Calculated properties

* Ni2SiGe in #26: SevenNet-0 (machine-learned potential) (remark: without LO-TO splitting) top zone-centre optical mode 336 cm^-1
* zirconium titanium nitride ZrTiN2 in #166: SevenNet-l3i5 (machine-learned potential) volume 11 Å^3/atom
* silver antimonide AgSb3 in #221: GGA-PBE (remark: doubtful: the k-mesh, or the interpolation on it, may be too coarse) near-Fermi-level density of states (DOS, window half-width ≈ 0.2 eV) 0.619 states/eV per atom, average band velocity magnitude at E_F 6.929 10⁵ m/s
* molybdenum rhenium tin sulfide MoReSn2S8 in #25, uniaxially strained by -0.5% along [001]: rev-vdW-DF2 unit-cell parameter a 3.324 angstrom, b-axis lattice constant 11.96 angstrom, lattice parameter c 6.236 angstrom, crystallographic density D_x 5.199 g cm⁻³, ⟨d_NN⟩ 2.444 angstrom, min. Re–1NN distance 2.388 angstrom
* ZrSSe in #156: rev-vdW-DF2 bulk modulus 35 GPa
* tetragonal TiBaO3: GW (G₀W₀@PBE) theoretical minimum direct energy gap 3.669 eV; vs lab value: smallest direct gap 3.13 eV (tetragonal, single crystal, 298 K, from k^2 extrapolation, optical absorption edge)
* Pd4GeSi3 in #6: GGA-PBEsol crystallographic density D_x 8.136 g cm⁻³, ⟨d_NN⟩ 2.440 angstrom, unit-cell parameter a 5.589 angstrom, b-axis lattice constant 3.480 angstrom, lattice parameter c 6.113 angstrom, β (conventional cell) 90.04 degrees
* calcium lanthanum nickel sulfide CaLaNi2S6 in #225: r²SCAN near-Fermi-level density of states (DOS, window half-width ≈ 0.2 eV) 0.576 states/eV per atom
* Fe-Co-Ni compound FeCo2Ni in #123, (100) in-plane biaxial strain of +1%: LDA near-Fermi-level density of states (DOS, window half-width ≈ 0.2 eV) 0.911 states/eV per atom, average band velocity magnitude at E_F 3.047 10⁵ m/s, spin polarization ratio near the Fermi energy -59.96 %, maximum spin magnetic moment on a single atom 2.567 μ_B
* tetragonal WO3 in P4/ncc: GGA-PBE volume 14 Å^3/atom; vs lab value: volume 13.74 Å³/atom (diffraction)
* barium strontium hafnium oxide BaSrHf2O6 in #25, (100) in-plane biaxial strain of +2%: GGA-PBE energy difference ΔE with respect to the unstrained lattice 11.40 meV per atom
* tantalum titanium carbide TaTi3C4 in #221: rVV10 near-Fermi-level density of states (DOS, window half-width ≈ 0.2 eV) 0.226 states/eV per atom, Voigt–Reuss–Hill shear modulus 193.6 GPa, polycrystalline Young's modulus (Hill) 466.6 GPa, stiffness matrix element C11 546.5 GPa, stiffness matrix element C12 122.6 GPa, stiffness matrix element C44 182.2 GPa